Within DFT (r2SCAN), WNbCN (space group No. 187) is found to have a density of states within about 0.2 eV of the Fermi energy of 0.433 states/eV per atom and a ⟨vF⟩ of 5.116 10⁵ m/s. Within revTPSS, ScZn2 (space group No. 139) is found to have a density of states within about 0.2 eV of the Fermi energy of 0.720 states/eV per atom and a ⟨vF⟩ of 4.489 10⁵ m/s. ordered CrSe0.5Te0.5 (space group No. 187) was studied in DFT-PBEsol, where its density of states within about 0.2 eV of the Fermi energy equals 0.739 states/eV per atom, its ⟨vF⟩ equals 3.327 10⁵ m/s, its spin polarization around the Fermi energy equals 40.60 % and its largest local magnetic moment (spin contribution) equals 3.239 μ_B. CoPt2Al2 (space group Imm2) was studied in DFT-PBE, where its density of states within about 0.2 eV of the Fermi energy equals 0.650 states/eV per atom. Within DFT (LDA), NiCu2Al (space group No. 166) (+2.25% uniaxial strain along [0001]) is found to have a density of states within about 0.2 eV of the Fermi energy of 0.611 states/eV per atom and a ⟨vF⟩ of 4.484 10⁵ m/s. Experimentally, Co0.5Pd0.5 (alloy, Fm-3m) has an ordered moment of 1.97 μB (for Co, magnetic diffuse neutron scattering). CoPd (space group P4/mmm) was studied in AM05+SOC, where its density of states within about 0.2 eV of the Fermi energy equals 1.388 states/eV per atom, its ⟨vF⟩ equals 2.733 10⁵ m/s and its largest local magnetic moment (spin contribution) equals 1.964 μ_B. Within PBEsol+SOC, LiNi2Sn (space group Fm-3m) (+1% biaxial strain in the (110) plane) is found to have a density of states within about 0.2 eV of the Fermi energy of 0.650 states/eV per atom and a ⟨vF⟩ of 5.083 10⁵ m/s. Ag (silver) (space group No. 12) was studied in TPSS, where its density of states within about 0.2 eV of the Fermi energy equals 0.272 states/eV per atom and its ⟨vF⟩ equals 13.95 10⁵ m/s. Within DFT-PBEsol, TaWMo2C4 (space group No. 187) (+3% uniaxial strain along [1-100]) is found to have a density of states within about 0.2 eV of the Fermi energy of 0.308 states/eV per atom, a strain-induced change in total energy of 3.858 meV per atom and an applied uniaxial stress (σ > 0 for tension) of 4.066 GPa. Within DFT (LDA), Sn4S2SeTe (space group No. 47) (on the lattice of Pb4S2SeTe) (remark: doubtful) is found to have a density of states within about 0.2 eV of the Fermi energy of 0.039 states/eV per atom. Pt3Cu (space group No. 47) (at 5 GPa) was studied in DFT-PBE, where its density of states within about 0.2 eV of the Fermi energy equals 1.360 states/eV per atom. Within DFT (r2SCAN), IrPt3Si4 (space group No. 6) is found to have a density of states within about 0.2 eV of the Fermi energy of 0.211 states/eV per atom.